Calculated properties

formula, space group, system, theory, remark, result, observed
CsCuCl3, C2221, -0.5% biaxial strain in the (001) plane, DFT-PBEsol, -, d_max from Cl to its first coordination shell 2.346 Å; (001) out-of-plane strain 0.226 %, -
ZnIn2Se4, Ama2, -, DFT-PBEsol, -, formation energy from the elements -0.55 eV atom⁻¹, -
Ge2SeTe, Cm, +2% biaxial strain in the (010) plane, PBE0@PBE, -, calculated band gap 1.24 eV, -
Al1 C2 Mg1 Ni6, P4/mmm, at 15 gigapascals, DFT-PBE, -, unit-cell parameter a 3.705 Å; lattice constant c 7.438 Å; mass density 6.951 g/cm^3; mean nearest-neighbour (NN) spacing 1.996 Å; shortest bond length from Al to its first coordination sphere 2.536 Å; d_max from Al to its first coordination shell 2.620 Å, -
Ge1 Si2, Cm, -, DFT-PBEsol, doubtful: the gap is so narrow that the bands may be inverted, effective mass of electrons 0.24 m₀, -
Sb2Se3, Pnma, -1.5% biaxial strain in the (100) plane, PBE+D3(BJ), -, strain energy 3.235 meV per atom; mean biaxial stress (tension positive) -1.299 GPa, -
Cd1 H2 O2, P-3m1, +3% [11-20] uniaxial strain, DFT (LDA), -, hole effective mass (harmonic mean over directions) 1.044 m₀; strain energy 2.235 meV per atom; longitudinal stress in uniaxial tension (+) or compression (−) 2.569 GPa, -
α-V2O5, Pmmn, -, DFT-r2SCAN, -, unit-cell parameter a 3.550 Å; lattice parameter b 11.59 Å; lattice constant c 4.271 Å; mass density 3.438 g/cm^3; mean nearest-neighbour (NN) spacing 1.697 Å; shortest bond length from O to its first coordination sphere 1.590 Å, "a = 3.571, b = 11.544, c = 4.383 Å (diffraction, on the paper's own axes), density 3.4 g/cm³ (α)"
NiAl5, C2/m, -, EAM (force field), without LO-TO splitting, ω_max(Γ) 401 cm-1, -
m-HfO2, -, -, HSE06@PBE, -, calculated band gap 5.91 eV, band gap 5.9 eV
monoclinic Ag2CO3, -, -, DFT-PBEsol, -, V/N 12.3 Å^3/atom, volume 12.57 Å³/atom (diffraction)
cubic BN, -, at 3 gigapascals, SevenNet-l3i5 (machine-learned potential), -, V/N 5.9 Å^3/atom, BN (F-43m) at ambient pressure: volume 5.91 Å³/atom (diffraction)
Hf2 O8 Si1 Sn1, P-1, "biaxial ε_∥ = +1%, (010) plane", r2SCAN+rVV10, -, calculated direct band gap 3.550 eV, -
As1 Br6 Cs2 Cu1, P4/mmm, -, PET-OMAD-S (machine-learned potential), -, VRH shear modulus G 15.56 GPa; polycrystalline Young's modulus (Hill) 39.66 GPa; elastic stiffness coefficient c11 60.16 GPa; elastic stiffness coefficient c12 17.45 GPa; elastic stiffness coefficient c13 17.63 GPa; elastic stiffness coefficient c33 41.35 GPa, -
Al1 As3 Ga1 In1, Cm, -, PBE0@PBE, -, calculated direct band gap 1.929 eV, -
Br1 Cu2 Sb1, R-3m, -, DFT-PBEsol, -, electronic density of states near the Fermi level (within about 0.2 eV) 0.342 states/eV per atom; mean Fermi velocity ⟨v_F⟩ 6.914 10⁵ m/s, -
ScGaSe2Te, R3m, -, PBE+D3(BJ), -, V/N 24.2 Å^3/atom, -
HfSiO4, P-6m2, -, LAK, -, calculated direct band gap 4.848 eV, -
CoNi2Cu, P3m1, -, MACE-MPA-0 (machine-learned potential), -, wavenumber of the lowest-lying optical phonon at the Brillouin zone centre (negative if imaginary) 84.92 cm-1, -
Al3 Ga2 In1 P6, Pm, "(010) in-plane biaxial strain of +1.5%, no out-of-plane cell relaxation", GLLB-SC, doubtful, effective mass of electrons 0.41 m₀, -
chalcopyrite LiInTe2, I-42d, -, PET-OMat-S (machine-learned potential), -, elastic stiffness coefficient c44 12.61 GPa; Voigt-Reuss-Hill Poisson ratio ν_VRH 0.328; polycrystalline longitudinal elastic wave velocity v_l 2.740 km s⁻¹; transverse wave speed c_T in a polycrystalline solid 1.388 km s⁻¹; θ_D from the mean sound velocity 142.8 K, -
hexagonal close-packed Li, -, -2% [11-20] uniaxial strain, MEAM (force field), -, V/N 21.1 Å^3/atom, "unstrained Li (P63/mmc): volume 21.34 Å³/atom (78 K, diffraction)"
Li1 Na1 S2, P63/mmc, -, DFT-PBEsol, -, elastic stiffness coefficient c33 77.49 GPa; elastic stiffness coefficient c44 2.24 GPa; Voigt-Reuss-Hill Poisson ratio ν_VRH 0.403, -
VO2(R), -, "biaxial ε_∥ = +2.4%, (001) plane", DFT-PBEsol, -, (001) out-of-plane strain -1.691 %, -